normal spinel MgAl2O4: theory against experiment

Bulk modulus. Calculations give 187 GPa with vdW-DF-cx, 182 GPa with PET-MAD, Reuss's bound at 300 K, on a structure that the potential relaxed and DFT didn't, 203 GPa with LDA, 187 GPa with rev-vdW-DF2, 202 GPa with PBE0, 190.4 GPa with PBEsol, 212.1 GPa with AFQMC on the volume (with the RPA's size correction), 173 GPa with vdW-DF2, 202 GPa with HSE06, 180 GPa with PET-OMat-S (machine-learned potential), 210.5 GPa with rigid-ion Morse (force field), 201 GPa with r2SCAN+U, 178 GPa with PET-OMAD, Reuss's bound at 300 K, on a structure that the potential relaxed and DFT didn't and 208 GPa with HSEsol. In the lab it is 196 GPa (spinel, from measured single-crystal elastic constants), 196.9 GPa (spinel) and 194 GPa (300 K).

Shear modulus. Calculations give 87.67 GPa with SevenNet-0 (machine-learned potential), 107 GPa with PBE0, 101 GPa with optB88-vdW, 97 GPa with PBE, 107 GPa with r2SCAN, 99.1 GPa with optB86b-vdW, 98.7 GPa with AM05, 108 GPa with r2SCAN+D4, 104 GPa with LDA, 107 GPa with r2SCAN+D3, 107 GPa with HSE06, 94.3 GPa with RPBE, 94.6 GPa with SevenNet-l3i5 (machine-learned potential) and 97.7 GPa with rVV10. In the lab it is 108.3 GPa (spinel, 298 K), 108.5 GPa (spinel, 298 K) and 110 GPa (spinel, 298 K).

Density. Calculations give 3.59 g/cm³ with r2SCAN+U+rVV10, 3.58 g/cm³ with r2SCAN, 3.65 g/cm³ with r2SCAN0, 3.59 g/cm³ with PBE0, 3.61 g/cm³ with SCAN, 3.549 g/cm³ with derived from the RPA on the volume (on r2SCAN's orbitals), 3.58 g/cm³ with r2SCAN+U, 3.59 g/cm³ with HSE06, 3.61 g/cm³ with r2SCANh, 3.659 g/cm³ with LDA, 3.59 g/cm³ with r2SCAN+rVV10, 3.549 g/cm³ with PBEsol and 3.471 g/cm³ with PBE. Experiment gives 3.6 g/cm³ (spinel, 296 K), 3.58 g/cm³ (spinel, transparent ceramic), 3.55 g/cm³ (spinel) and 3.578 g/cm³ (single crystal).

Thermal expansion at 300 K. Calculations give 5.7 10⁻⁶/K with r2SCAN, quasi-harmonic to first order, 5.3 10⁻⁶/K with a learned potential, quasi-harmonic to first order, on a structure that the potential relaxed and DFT didn't and 5.8 10⁻⁶/K with r2SCAN. Experiment gives 7.6 10⁻⁶/K (spinel).

Volume. Calculations give 9.458 Å³/atom with OFR2, 9.73 Å³/atom with PBE, 9.363 Å³/atom with rSCAN, 9.325 Å³/atom with r2SCAN+D3(BJ), 9.41 Å³/atom with PBE0, 9.56 Å³/atom with B3LYP, 9.79 Å³/atom with rVV10, 9.57 Å³/atom with vdW-DF3-opt2, 9.54 Å³/atom with r2SCAN, at 300 K with vibrations, 9.42 Å³/atom with PET-OMATPES (a learned potential that was trained on r2SCAN), at its own relaxed structure and not DFT's, 9.43 Å³/atom with r2SCAN, 9.41 Å³/atom with HSE06, 9.276 Å³/atom with LDA and 9.51 Å³/atom with PBEsol. Measurements give 9.42 Å³/atom (diffraction), 9.45 Å³/atom (diffraction) and 9.87 Å³/atom (diffraction).

Poisson's ratio. Calculations give 0.28 with PBEsol, 0.267 with BEEF-vdW, 0.28 with revPBE+D3, 0.275 with PBE0, 0.331 with rigid-ion Morse (force field), 0.269 with revPBE, 0.275 with HSE06, 0.277 with MS2, 0.265 with B3LYP, 0.274 with r2SCAN, 0.276 with SCAN, 0.274 with rev-vdW-DF2, 0.282 with LDA and 0.272 with PBE. In the lab it is 0.26 (spinel, polycrystal, 293 K).

C12. Calculations give 150 GPa with vdW-DF3-opt2, 161 GPa with PBE0, 152 GPa with B3LYP, 162 GPa with r2SCAN+rVV10, 149 GPa with optB88-vdW, 159 GPa with LAK, 152.7 GPa with PBEsol, 161 GPa with HSE06, 159 GPa with r2SCAN, 162 GPa with r2SCAN+D4, 144 GPa with PBE, 149 GPa with rev-vdW-DF2, 150 GPa with vdW-DF-cx and 170 GPa with r2SCAN0. Experiment gives 154 GPa (spinel, 298 K), 153.72 GPa (spinel, single crystal, 298 K) and 153 GPa (cubic, single crystal).

Lattice constant a. Calculations give 8.132 Å with rev-vdW-DF2, 8.235 Å with RPBE, 8.209 Å with BLYP, 8.015 Å with HSE06+D3, 8.063 Å with SCAN, 8.219 Å with revPBE, 8.077 Å with HSE06, 8.023 Å with LDA, 8.078 Å with r2SCAN, 8.182 Å with BEEF-vdW, 8.166 Å with PBE, 8.106 Å with PBEsol, 8.124 Å with vdW-DF3-opt2 and 8.077 Å with PBE0. Measurements give 8.085 Å (spinel) and 8.09 Å.

Longitudinal speed of sound. Calculations give 9.51 km/s with BEEF-vdW, 9.46 km/s with PBE, 9.523 km/s with PBEsol, 9.395 km/s with rigid-ion Morse (force field), 9.555 km/s with PET-OMat-S (machine-learned potential), 9.5 km/s with BLYP, 9.79 km/s with r2SCAN, 9.55 km/s with revTPSS, 9.65 km/s with LDA, 9.94 km/s with LAK, 9.8 km/s with r2SCAN+rVV10, 9.51 km/s with PBE+D3, 9.83 km/s with HSE06 and 9.8 km/s with r2SCAN+rVV10, from the elastic constants. In the lab it is 9.76 km/s (spinel, single crystal, 298 K, Hill average from single-crystal elastic constants).

Cohesive energy. Calculations give 5.88 eV/atom with RPA, on the r2SCAN structure, 6.16 eV/atom with AFQMC on cohesion (with the RPA's size correction), 6.11 eV/atom with diffusion Monte Carlo, on the r2SCAN structure, 6.16 eV/atom with AFQMC, on the r2SCAN structure, 6.09 eV/atom with diffusion Monte Carlo on cohesion (with LDA's fixed nodes), 5.88 eV/atom with the RPA on formation and cohesion (on r2SCAN's orbitals), 5.93 eV/atom with PBE, 6.15 eV/atom with r2SCAN and 6.26 eV/atom with r2SCAN+rVV10. Measurements give 6.101 eV per atom.